Formula  Space group  Case  observed  Theory  Average volume per atom [Å3/atom]
wurtzite CdTe  P6$_3$mc  at 2 GPa  CdTe (F-43m) at ambient pressure: volume 34.01 Å³/atom (diffraction)  DFT (PBEsol)  32.8